DFT results

Experiment gives V2O5 (Pmmn) a smallest direct gap of 2.3 eV (powder, diffuse reflectance). At the AM05 level, vanadia (Pnma, #62) shows a calculated direct band gap of 2.046 eV.